DFT results

compound & space group & system & observed & method & work function [eV] \\
\hline
fluorite-type FeSi2(110) & - & 7.6 Å film & FeSi2 (Cmce): work function = 4.7 eV (film, ultraviolet photoelectron spectroscopy) & DFT-LDA & 4.86 \\
Li2ZnSi(110) & F-43m & 6.3 Å film & - & DFT (r2SCAN) & 3.07 \\
RhSb & - & (001) surface slab, about 10 Å thick, with Bi for the outermost Sb & - & TM & 4.21 \\
BaPt2GeBi(100) & P21/m & 4.8 Å film & - & r²SCAN+SOC & 2.99 \\